Simulation summary

Zr₂Zn₂GaSn (P6̄m2); HSE; C33: 154.2 GPa; C44: 83.89 GPa; VRH Poisson's ratio: 0.258; longitudinal wave velocity of the polycrystalline aggregate: 5.119 km/s; transverse wave speed cT in a polycrystalline solid: 2.924 km/s; θD^el: 366.2 K
Sr₂LaNbO₆ (C2/m), cell parameters taken from Ba₂LaNbO₆; GGA-PBEsol; average electronic part of the relative permittivity: 4.696; orientationally averaged refractive index in the long-wavelength limit: 2.167
NbZrTa2Si2 (I4mm); r2SCAN+SOC; ΔEf: -0.64 eV atom⁻¹
In₃B₂As₅ (I4̄m2); r2SCAN+rVV10; density of states within about 0.2 eV of the Fermi energy: 0.047 states/eV per atom
LaZrCo₂Pb₂ (P3̄m1); HSE; volume: 21.6 Å³ per atom
YAu₂As₂ (P3̄m1); optB88-vdW; ΔEf: -0.53 eV atom⁻¹
SrAuIn (P1̄); AM05; calculated band-gap energy: 0.00 eV
germanium(II) sulfide (P3m1); rev-vdW-DF2; volume: 23.3 Å³ per atom; vs experiment: GeS (Pnma): volume = 20.54 Å³/atom (diffraction)
CuPS₃ (P4₂/mnm), ε_[001] = +1.2%, uniaxial; GGA-PBEsol; volume: 20.4 Å³ per atom
RhAl₃S₆ (R3̄), ε_[0001] = -0.8%, uniaxial; r²SCAN; mean strain normal to the load axis: 0.177 %
Pd₅Sn (C2/m); HSE; lowest Γ-point phonon frequency excluding acoustic modes (imaginary reported as negative): 76.75 1/cm
magnesium ditantalate (Amm2); r²SCAN (remark: doubtful); hole effective mass mh* harmonically averaged over directions: 3.234 m0
Ga₃BNP₃ (Cm); MACE-MPA-0 (machine-learned potential); volume: 16.3 Å³ per atom
Ru₃As₇P₅ (P1), ε_[010] = +1%, uniaxial; GGA-PBEsol (remark: doubtful); average electronic part of the relative permittivity: 20.89; orientationally averaged refractive index in the long-wavelength limit: 4.571
AgBS₂ (C2/c); PBEsol0; volume: 19.5 Å³ per atom
Si₃C (Imm2), (001)-plane biaxial strain: -4.5%, cell clamped out of plane; LDA; density of states within about 0.2 eV of the Fermi energy: 0.216 states/eV per atom; E_strained − E_unstrained: 50.18 meV atom⁻¹; direction-averaged in-plane stress σip (positive for tension): -13.37 GPa